Calculated properties

tetragonal ZrVAg (110) surface in P4/nmm, slab thickness = 8.6 Å / HSE06 / vacuum work function: 3.90 eV
RaCrS₂, (001)-oriented slab, ca. 9 Å thick, in the ordered crystal's own setting, outermost S sites occupied by Te / PBEsol / vacuum work function: 4.32 eV
YScAg4 in Cmmm / HISS / theoretical energy gap: 0.00 eV
monoclinic Cd₆SSe₃Te₂ in Pm, neutral Se antisite on the Te site (Se_Te) (site 1 of 2), relative to the pure elements, supercell of 24 atoms / r²SCAN / energy of formation: -0.48 eV
orthorhombic Ti₂NbCo₃ in Imma, neutral Ti antisite on the Nb site (Ti_Nb), 24-atom supercell / r²SCAN / average DOS within approximately ±0.4 eV of the Fermi level: 0.771 states/eV per atom
hexagonal Ti₄C₂PSe (112̄0) surface in P6̄m2, slab thickness = 6.4 Å / PET-OMAD-S (machine-learned potential) / γ_surf: 2.43 J/m²
hexagonal ScTe in P6₃/mmc, W replacing Sc (W_Sc), 6.25% W doping / r²SCAN / unit-cell edge length a: 4.084 angstrom / lattice constant c: 13.92 angstrom / lattice volume change on a per-atom basis: -1.389 %
monoclinic Ge₉C in Cm / HSE06 / average DOS within approximately ±0.4 eV of the Fermi level: 0.031 states/eV per atom
trigonal HfSn₂PtS₈ in P3m1, neutral Sn antisite on the S site (Sn_S) (site 7 of 8), 36-atom supercell / HSE06 / theoretical electronic gap between occupied and empty levels: 0.406 eV
tetragonal CaPt₃Si (100) surface in I4mm, slab thickness = 6.0 Å / HSE06 / theoretical energy gap: 0.00 eV
rhombohedral MgHfO₃ in R3̄, neutral native Hf interstitial (Hfᵢ), 40-atom supercell / PBEsol / total spin moment m_s of the cell: 2 μB
hexagonal Y₃Au₂Al₃ in P6̄2m / r²SCAN / unit-cell edge length a: 7.344 angstrom / lattice constant c: 3.840 angstrom
Ti4TaV3C4 in R3m, Mg substituting for Ti (site 2 of 2), 1 in 8 / OFR2 (remark: doubtful: it includes the strain energy of another functional's geometry) / energy of substitution: 1.79 eV
rhombohedral Ba₂PtPdGa₆ in R3̄m / PBEsol / heat of formation: -0.58 eV per atom
PbSnO3 in C2/m / r²SCAN / theoretical direct gap E_g,dir: 2.643 eV; vs experiment: PbSnO3 (Fd-3m): band gap = 2.8 eV (powder, UV-vis diffuse reflectance)
monoclinic K₂MgGeS₄ (100) surface in C2, slab thickness = 10.6 Å / rMS-RPBEl (remark: doubtful: it includes the strain energy of another functional's geometry) / γ_surf: 0.22 J/m²